crystal	symmetry	method	remark	maximum zone-center phonon frequency (no LO-TO splitting) [cm-1]	measured
rhombohedral ClF6Li	No. 148	PET-MAD-S 1.6 (machine-learned potential)	doubtful: it relaxed to a cell whose proportions differ from the given one's by over 8%; without LO-TO splitting	663	-
tetragonal AgAlGeSe4	No. 82	DFT (r2SCAN)	without LO-TO splitting	362	-
ScS	P-6m2	DFT (r2SCAN)	without LO-TO splitting	309	-
rhombohedral zinc telluride	No. 160	DFT-PBEsol	without LO-TO splitting	201	ZnTe (zinc blende, F-43m): highest zone-centre phonon = 177 cm⁻¹ (single crystal, 300 K, off-resonance Raman)